Compound & Space group & System & measured & Theory & Result \\
\hline
Pb$_{2}$Sn$_{4}$BeCdTe$_{8}$ & No. 69 & - & - & HSE06 & theoretical band gap 0.00 eV \\
InAlWSe$_{6}$ & No. 163 & - & - & PET-MAD-S 1.6 (machine-learned potential) & lowest optical-branch frequency at the BZ center (negative for an imaginary mode) -33.83 cm-1 \\
Bi$_{2}$TeI & No. 166 & under biaxial strain of -1.6% in the (0001) plane & - & r2SCAN+D3(BJ) & V/N 37.8 Å³ per atom \\
ZrPtSi & P-62m & - & ZrPtSi (Pnma): volume = 16.17 Å³/atom (295 K, diffraction) & r2SCAN & V/N 16.4 Å³ per atom \\
In$_{2}$NbVO$_{8}$ & No. 3 & using the In$_{2}$TaNbO$_{8}$ cell parameters & - & LAK & CBM effective mass 2.39 m0 \\
PbSnSSe & Pmm2 & - & - & r2SCAN+rVV10 & V/N 26.1 Å³ per atom \\
VRhAu & I4mm & on the lattice of NbRhAu & - & PBEsol+SOC & theoretical band gap 0.00 eV \\
Nb$_{2}$Mo$_{2}$CN$_{3}$ & No. 156 & [0001] axis strained uniaxially by +2.4% & - & MACE-MPA-0 (machine-learned potential) & E(ε) − E(0) 9.569 meV per atom; σ (uniaxial, tension positive) 12.05 GPa \\